We ran HSE06 on orthorhombic MoCd<sub>2</sub>LiF<sub>8</sub> [No. 65] and found that its calculated least direct gap is 3.00 eV.
We ran HSE06 on rhombohedral KH<sub>3</sub>F<sub>4</sub> [No. 167] and found that its calculated least direct gap is 9.99 eV and its calculated band gap with spin-orbit coupling is 9.98 eV.
When monoclinic Cr<sub>2</sub>GaNa<sub>3</sub>O<sub>6</sub> [No. 12] is calculated with HSE06, the calculated least direct gap is 5.31 eV.
When monoclinic PtLiRb<sub>3</sub>O<sub>4</sub> [No. 15] is calculated with r2SCAN, the calculated least direct gap is 0.32 eV and the calculated band gap with spin-orbit coupling is 0.41 eV.
When monoclinic ScTmO<sub>2</sub>Se [No. 11] is calculated with HSE06 (remark: 4f levels left out), the calculated least direct gap is 3.76 eV.
When tetragonal In<sub>5</sub>CuSe<sub>8</sub> [No. 111] is calculated with HSE06, the calculated least direct gap is 1.12 eV and the calculated band gap with spin-orbit coupling is 1.09 eV. Experimentally, In5CuSe8 (P-42m) has a band gap of 1.32 eV (film).
When monoclinic RuTlKCl<sub>6</sub> [No. 5] is calculated with HSE06, the calculated least direct gap is 1.67 eV.
When hexagonal LaPoF [No. 194] is calculated with HSE06, the calculated least direct gap is 1.29 eV, the calculated band gap with spin-orbit coupling is 0.52 eV and the calculated least direct gap with spin-orbit coupling is 0.52 eV.
When trigonal SnYNaCl<sub>6</sub> [No. 163] is calculated with HSE06, the calculated least direct gap is 4.40 eV, the calculated band gap with spin-orbit coupling is 4.06 eV and the calculated least direct gap with spin-orbit coupling is 4.17 eV.
We ran r2SCAN on monoclinic BiCm<sub>3</sub>Ru<sub>4</sub>O<sub>14</sub> [No. 5] and found that its calculated least direct gap is 0.28 eV.
We ran HSE06 on monoclinic CdBr [No. 12] and found that its calculated least direct gap is 3.05 eV and its calculated band gap with spin-orbit coupling is 2.91 eV.
When monoclinic Er<sub>2</sub>Tl<sub>3</sub>SbS<sub>6</sub> [No. 12] is calculated with HSE06 (remark: 4f levels left out), the calculated least direct gap is 1.75 eV, the calculated band gap with spin-orbit coupling is 1.27 eV and the calculated least direct gap with spin-orbit coupling is 1.64 eV.